DFT results

PBEsol run on AlNiGe [F-43m] (remark: without LO-TO splitting) finished: maximum zone-center phonon frequency (no LO-TO splitting) = 294 cm^-1
PBEsol run on Au2Pt [P-3m1] (remark: without LO-TO splitting) finished: maximum zone-center phonon frequency (no LO-TO splitting) = 152 cm^-1
rev-vdW-DF2 run on Rh3In [Pm-3m] (remark: without LO-TO splitting) finished: maximum zone-center phonon frequency (no LO-TO splitting) = 219 cm^-1
PET-MAD-S 1.6+D3(BJ) (machine-learned potential) run on RaNa4P2 [R-3m], -1% strain applied along the [1-100] axis (remark: without LO-TO splitting) finished: maximum zone-center phonon frequency (no LO-TO splitting) = 265 cm^-1
BLYP run on CoSb2 [I4/mcm] (remark: without LO-TO splitting) finished: maximum zone-center phonon frequency (no LO-TO splitting) = 135 cm^-1
r²SCAN run on Sc2NbB6 [P6/mmm] (remark: without LO-TO splitting) finished: maximum zone-center phonon frequency (no LO-TO splitting) = 828 cm^-1
rigid-ion Morse (force field) run on ZnAl2SnO6 [R3] (remark: without LO-TO splitting) finished: maximum zone-center phonon frequency (no LO-TO splitting) = 837 cm^-1
r²SCAN run on ZrSr6O8 [Fm-3m], +3% strain applied along the [111] axis (remark: without LO-TO splitting) finished: maximum zone-center phonon frequency (no LO-TO splitting) = 566 cm^-1
PBEsol run on Zn3Mg2S2Se3 [R3m] (remark: without LO-TO splitting) finished: maximum zone-center phonon frequency (no LO-TO splitting) = 374 cm^-1
BLYP run on RbKNaSb [P63mc] (remark: without LO-TO splitting) finished: maximum zone-center phonon frequency (no LO-TO splitting) = 127 cm^-1
PBEsol run on NaYSeTe [R3m] (remark: without LO-TO splitting) finished: maximum zone-center phonon frequency (no LO-TO splitting) = 203 cm^-1
r²SCAN run on Ba2Mg2SeS3 [Pmm2], +2% uniaxial strain along [001] (remark: without LO-TO splitting) finished: maximum zone-center phonon frequency (no LO-TO splitting) = 340 cm^-1
r²SCAN run on SnSe2 [I-42d], -3% uniaxial strain along [110] (remark: without LO-TO splitting) finished: maximum zone-center phonon frequency (no LO-TO splitting) = 242 cm^-1
HSE06 run on Ti2Lu2O7 [C2/m], +1.5% strain applied along the [001] axis (remark: without LO-TO splitting) finished: maximum zone-center phonon frequency (no LO-TO splitting) = 864 cm^-1
PBEsol run on LiCd2AlO4 [I-42m], on the lattice of LiZn2AlO4 (remark: without LO-TO splitting) finished: maximum zone-center phonon frequency (no LO-TO splitting) = 811 cm^-1
EAM (force field) run on CoZr2 [I4/mcm] (remark: doubtful: it relaxed to a cell whose proportions differ from the given one's by over 8%; without LO-TO splitting) finished: maximum zone-center phonon frequency (no LO-TO splitting) = 267 cm^-1
WC run on SbInF6 [R-3] (remark: without LO-TO splitting) finished: maximum zone-center phonon frequency (no LO-TO splitting) = 519 cm^-1
rigid-ion Morse (force field) run on SnGeO4 [Pmmm] (remark: without LO-TO splitting) finished: maximum zone-center phonon frequency (no LO-TO splitting) = 940 cm^-1
PBEsol run on FeIr7 [Fm-3m], at 20 GPa (remark: not the ground state; without LO-TO splitting) finished: maximum zone-center phonon frequency (no LO-TO splitting) = 247 cm^-1
PBEsol run on Z-phase CrTaN [P4/nmm], (001) in-plane biaxial strain of -0.75% (remark: without LO-TO splitting) finished: maximum zone-center phonon frequency (no LO-TO splitting) = 616 cm^-1
PET-MAD-S 1.6+D3(BJ) (machine-learned potential) run on Hf2S3Se [Pm], (100) in-plane biaxial strain of -2.25% (remark: without LO-TO splitting) finished: maximum zone-center phonon frequency (no LO-TO splitting) = 330 cm^-1
PBEsol run on Ga3AsBi2 [P3m1] (remark: without LO-TO splitting) finished: maximum zone-center phonon frequency (no LO-TO splitting) = 233 cm^-1
HISS run on CuNiSr2Sb2 [P-6m2] (remark: without LO-TO splitting) finished: maximum zone-center phonon frequency (no LO-TO splitting) = 206 cm^-1
r²SCAN run on HgCdC4N4S4 [I-4] (remark: without LO-TO splitting) finished: maximum zone-center phonon frequency (no LO-TO splitting) = 2202 cm^-1; vs experiment: highest zone-centre phonon = 2120 cm⁻¹ (FTIR absorption)
SevenNet-0+D3(BJ) (machine-learned potential) run on GaCuBeSe3 [Cm] (remark: without LO-TO splitting) finished: maximum zone-center phonon frequency (no LO-TO splitting) = 521 cm^-1
MACE-MPA-0 (machine-learned potential) run on TiNiCu [I4mm] (remark: without LO-TO splitting) finished: maximum zone-center phonon frequency (no LO-TO splitting) = 271 cm^-1
PBEsol run on CuBC4N4 [P-43m] (remark: without LO-TO splitting) finished: maximum zone-center phonon frequency (no LO-TO splitting) = 2294 cm^-1
r²SCAN run on Sr3BrCl5 [Amm2] (remark: without LO-TO splitting) finished: maximum zone-center phonon frequency (no LO-TO splitting) = 217 cm^-1
HSE06 run on SnCuNb2 [P4/mmm] (remark: without LO-TO splitting) finished: maximum zone-center phonon frequency (no LO-TO splitting) = 254 cm^-1
PET-OMat-S (machine-learned potential) run on Ga2Ag2S3Te [C2], (010) in-plane biaxial strain of -1.5% (remark: without LO-TO splitting) finished: maximum zone-center phonon frequency (no LO-TO splitting) = 324 cm^-1
r²SCAN run on Cd5MgSe6 [C222] (remark: without LO-TO splitting) finished: maximum zone-center phonon frequency (no LO-TO splitting) = 281 cm^-1
PBEsol run on dolomite-type BaB2SnO6, (0001) in-plane biaxial strain of -1.5% (remark: without LO-TO splitting) finished: maximum zone-center phonon frequency (no LO-TO splitting) = 1237 cm^-1